Calculated properties

1. intermetallic SrZnGa (space group Imm2, no. 44): DFT-r2SCAN position of the reflectivity dip 410 nm, reflectance at the dip 50 %
2. barium gold arsenide (Ba3AuAs) (space group C2/m, no. 12): r²SCAN+rVV10 computed bandgap energy 0.00 eV
3. strontium calcium copper oxide (Sr3CaCu4O8) (space group Pmmm, no. 47): DFT-r2SCAN modulus of elasticity in shear 73.5 GPa, E 185 GPa, Poisson coefficient 0.26, ρ 5.56 g/cm3, bulk modulus 120 GPa, elastic anisotropy (universal index) 0.83
4. cesium cadmium fluoride (CsCd2F6) (space group P-31m, no. 162): DFT-r2SCAN Vzz(F) 11.4 ×10²¹ V/m², (Vxx − Vyy)/Vzz at the F site 0.48
5. lithium beryllium oxide (Li2Be2O3) (space group C2/c, no. 15): DFT-r2SCAN formation energy per atom -2.55 eV/atom
6. lanthanum palladium tin antimonide (La2Pd4Sn3Sb) (space group P-4m2, no. 115): DFT-r2SCAN mean atomic volume 22.9 Å3/atom
7. intermetallic NbPd14Zn (space group P4/mmm, no. 123): DFT-r2SCAN mean atomic volume 14.9 Å3/atom
8. Cd2SeS (space group P-4m2): r²SCAN+rVV10 shifted to the HSE06 gap refractive index for 589 nm light polarised normal to the c axis 2.62, RI at 589 nm (along c) 2.65 [observed: Cd2SeS (alloy, P63mc): refractive index 2.35 (film, transmission)]